{"formula": "Si4N4SeO", "sg": "Cm", "case": "neutral point defect N(i), cell size N_atoms = 30", "xc": "mBJ", "remark": "doubtful", "calculated largest spacing between adjacent energy levels near the Fermi level [eV]": 3.094}
{"formula": "Al3PAs2", "sg": "Imm2", "case": "neutral point defect V(As), cell size N_atoms = 30", "xc": "DFT-HSE06", "calculated largest spacing between adjacent energy levels near the Fermi level [eV]": 0.938, "calculated energy separation between the highest filled and lowest empty states [eV]": 0.414, "cell spin magnetic moment [μB]": 1, "maximum atom-resolved spin moment [μB]": 0.064}
{"formula": "γ-AlH3", "xc": "DFT-PBE", "calculated largest spacing between adjacent energy levels near the Fermi level [eV]": 3.216, "calculated energy separation between the highest filled and lowest empty states [eV]": 3.216, "lab value": "AlH3 (R-3c): optical gap 3.72 eV (powder, UV-vis diffuse reflectance absorption edge)"}
{"formula": "BaCaW2O8", "sg": "I-4", "case": "neutral point defect V(O) (site 1 of 2), cell size N_atoms = 24", "xc": "HSE06@PBE", "calculated largest spacing between adjacent energy levels near the Fermi level [eV]": 3.136, "calculated energy separation between the highest filled and lowest empty states [eV]": 2.561}
{"formula": "GaBP2", "sg": "R3m", "case": "point defect Al(Ga), substituted fraction x = 1/7", "xc": "DFT-PBEsol", "remark": "doubtful", "calculated largest spacing between adjacent energy levels near the Fermi level [eV]": 0.424, "calculated energy separation between the highest filled and lowest empty states [eV]": 0.424}
{"formula": "TiSiO4", "sg": "Cmmm", "xc": "rSCAN", "calculated largest spacing between adjacent energy levels near the Fermi level [eV]": 1.530, "calculated energy separation between the highest filled and lowest empty states [eV]": 1.530}
{"formula": "CdZn5S4Se2", "sg": "P3m1", "xc": "HSE06@PBE", "calculated largest spacing between adjacent energy levels near the Fermi level [eV]": 2.276, "calculated energy separation between the highest filled and lowest empty states [eV]": 2.276}
{"formula": "MgZn3O4", "sg": "Pm", "case": "Cu substituting for Zn (site 2 of 6), 1 in 12", "xc": "r2SCAN+rVV10", "calculated largest spacing between adjacent energy levels near the Fermi level [eV]": 0.490, "calculated energy separation between the highest filled and lowest empty states [eV]": 0.000, "lab value": "Mg0.25Zn0.75O (alloy, wurtzite, P63mc): band gap 3.8 eV (film, 300 K, optical absorption)"}
{"formula": "Cs2FCl", "sg": "R-3m", "case": "neutral point defect V(Cs), -1.2% biaxial strain in the (0001) plane of the ordered structure, 28-atom supercell", "xc": "r2SCAN+D4", "calculated largest spacing between adjacent energy levels near the Fermi level [eV]": 5.886, "calculated energy separation between the highest filled and lowest empty states [eV]": 0.000}
{"formula": "HfZrGe2O8", "sg": "I-4", "case": "neutral point defect O(i), cell size N_atoms = 24", "xc": "HSE06@PBE", "calculated largest spacing between adjacent energy levels near the Fermi level [eV]": 5.916, "calculated energy separation between the highest filled and lowest empty states [eV]": 5.916}
{"formula": "cubic SrTiO3", "sg": "Pm-3m", "xc": "AM05", "calculated largest spacing between adjacent energy levels near the Fermi level [eV]": 1.780, "calculated energy separation between the highest filled and lowest empty states [eV]": 1.780, "lab value": "band gap 3.2 eV (powder, photoelectrochemical photocurrent spectrum)"}
{"formula": "InGaAl2N4", "sg": "Pm", "case": "neutral point defect Ga(Al) (site 1 of 2), cell size N_atoms = 32", "xc": "HSE06@PBE", "calculated largest spacing between adjacent energy levels near the Fermi level [eV]": 3.000, "calculated energy separation between the highest filled and lowest empty states [eV]": 3.000}
{"formula": "Cd3ZnTe4", "sg": "P-43m", "case": "neutral point defect Cd(Zn), cell size N_atoms = 32", "xc": "DFT-PBEsol", "calculated largest spacing between adjacent energy levels near the Fermi level [eV]": 0.760, "calculated energy separation between the highest filled and lowest empty states [eV]": 0.760}
{"formula": "WMoTe4", "sg": "P-6m2", "xc": "PBE+rVV10L", "calculated largest spacing between adjacent energy levels near the Fermi level [eV]": 0.745, "calculated energy separation between the highest filled and lowest empty states [eV]": 0.745}
{"formula": "Ga2AlAs3", "sg": "I-4m2", "case": "under +1% of biaxial strain in the (001) plane", "xc": "MS2", "calculated largest spacing between adjacent energy levels near the Fermi level [eV]": 0.981, "calculated energy separation between the highest filled and lowest empty states [eV]": 0.981}
{"formula": "Si5GeN8", "sg": "Cc", "xc": "DFT-PBE", "calculated largest spacing between adjacent energy levels near the Fermi level [eV]": 4.331, "calculated energy separation between the highest filled and lowest empty states [eV]": 4.331}
{"formula": "t-ZrO2", "case": "point defect P(O), dopant: P, 6.25%", "xc": "HSE06@PBE", "calculated largest spacing between adjacent energy levels near the Fermi level [eV]": 1.927, "calculated energy separation between the highest filled and lowest empty states [eV]": 1.289, "cell spin magnetic moment [μB]": 1, "maximum atom-resolved spin moment [μB]": 0.223, "lab value": "undoped ZrO2 (tetragonal, P42/nmc): band gap 5.8 eV"}
{"formula": "In2AlGaO6", "sg": "R3", "case": "neutral point defect O(i), cell size N_atoms = 40", "xc": "PBE0@PBE", "calculated largest spacing between adjacent energy levels near the Fermi level [eV]": 4.407, "calculated energy separation between the highest filled and lowest empty states [eV]": 4.407}
{"formula": "beta-Si3N4", "sg": "P6_3/m", "xc": "DFT-HSE06", "calculated largest spacing between adjacent energy levels near the Fermi level [eV]": 5.794, "calculated energy separation between the highest filled and lowest empty states [eV]": 5.794, "lab value": "Si3N4 (amorphous): band gap 5.0 eV (stoichiometric)"}
{"formula": "BiSbSTe2", "case": "point defect As(Te) (next to 3 Sb) in a sheet, dopant: As, 12.5%", "xc": "DFT-HSE06", "remark": "doubtful: the cells may be in different spin or electronic states, so their differences needn't come from the stated change", "calculated largest spacing between adjacent energy levels near the Fermi level [eV]": 1.079}
{"formula": "HfO2", "sg": "P-3m1", "case": "neutral point defect Hf(i), cell size N_atoms = 27", "xc": "r2SCAN+rVV10", "remark": "doubtful: the moment doesn't fit the electron count, so bands are partly filled on this k-mesh", "calculated largest spacing between adjacent energy levels near the Fermi level [eV]": 4.006, "calculated energy separation between the highest filled and lowest empty states [eV]": 0.000, "lab value": "undoped HfO2 (amorphous): band gap 5.7 eV (electron energy loss spectroscopy)"}
{"formula": "LiAlS2", "sg": "R3m", "xc": "PBE+D3", "calculated largest spacing between adjacent energy levels near the Fermi level [eV]": 1.583, "calculated energy separation between the highest filled and lowest empty states [eV]": 1.583}
{"formula": "Sr2SbCl", "sg": "P3m1", "case": "neutral Sr vacancy (6-fold site), 36-atom cell", "xc": "DFT-HSE06", "calculated largest spacing between adjacent energy levels near the Fermi level [eV]": 1.271, "calculated energy separation between the highest filled and lowest empty states [eV]": 0.562, "cell spin magnetic moment [μB]": 2, "maximum atom-resolved spin moment [μB]": 0.227}
{"formula": "Sc2O2S", "sg": "P6_3/mmc", "case": "neutral point defect S(i), cell size N_atoms = 30", "xc": "optB88-vdW", "calculated largest spacing between adjacent energy levels near the Fermi level [eV]": 0.819, "calculated energy separation between the highest filled and lowest empty states [eV]": 0.819}